Simulation summary

PdNi2 (Immm) (+1.5% uniaxial strain along [001]) was studied in MACE-MPA-0 (machine-learned potential), where its strain energy per atom equals 1.181 meV atom⁻¹ and its uniaxial tensile stress (negative in compression) equals 1.923 GPa.
AuAg2PdIn (R3m) (biaxially strained by -3.6% in the (0001) plane, cell otherwise fixed) was studied in r²SCAN, where its DOS near EF (about ±0.2 eV) equals 0.273 states/eV per atom, its strain energy per atom equals 34.98 meV atom⁻¹ and its average in-plane stress (tensile positive) equals -9.853 GPa.
Experimentally, HfO2 (P21/c) has a volume of 11.53 Å³/atom (diffraction). rutile HfO2 (P42/mnm) was studied in PBE, where its cell volume per atom equals 12.9 A^3/atom.
Within rev-vdW-DF2, ordered Mo0.75W0.25S2 (Pmm2) (-0.8% isotropic strain within the (010) plane) is found to have a calculated band-gap energy of 0.76 eV.